ZrGd3O in #115 (-4.5% uniaxial strain along [001], other dimensions held) was studied in HSE06, where its theoretical bandgap equals 0.0 eV. Within PBEsol on HSE06 bands with spin–orbit coupling, 2H-SnS2 in P-3m1 is found to have an orientation-averaged electron mobility at 300 K of 54.76 cm² V⁻¹ s⁻¹, a μn (⊥ c, T = 300 K) of 64.64 cm² V⁻¹ s⁻¹, a μn (∥ c, T = 300 K) of 35.02 cm² V⁻¹ s⁻¹, a longitudinal electron mobility (parallel to stress, 300 K) of 64.64 cm² V⁻¹ s⁻¹ and a mean electron mobility transverse to the applied stress at 300 K of 49.83 cm² V⁻¹ s⁻¹. In experiments on it, the electron mobility is 51.5 cm²/(V s) (295 K, Hall mobility, highest value in a review's table) and the electron mobility is 50 cm²/(V s) (single crystal). Within SevenNet-0 (machine-learned potential), Na2CdPbO4 in I-42m is found to have a C44 of 19.02 GPa and a Hill-averaged Poisson ratio of 0.379. Ga3In2P4As in #160 was studied in r²SCAN, where its lattice parameter a equals 4.006 angstrom, its unit-cell parameter c equals 49.45 angstrom, its crystal density equals 4.622 g/cc and its mean nearest-neighbour distance equals 2.429 angstrom. Within PET-OMat-S (machine-learned potential), AlAgSe2 in #166 is found to have a mean atomic volume of 24 A^3/atom. In experiments on AlAgSe2 (I-42d), the volume is 23.83 Å³/atom (diffraction). Si3Sn in C2/m was studied in PET-MAD-S 1.6 (machine-learned potential) (remark: without LO-TO splitting), where its highest-frequency Γ mode without LO–TO splitting equals 473 cm^-1. Within HSE06, Zn6S5Se in P3m1 is found to have a theoretical bandgap of 2.8 eV. Within optPBE-vdW, InCa2SbO6 in #12 is found to have a formation energy from the elements of -2.4 eV per atom.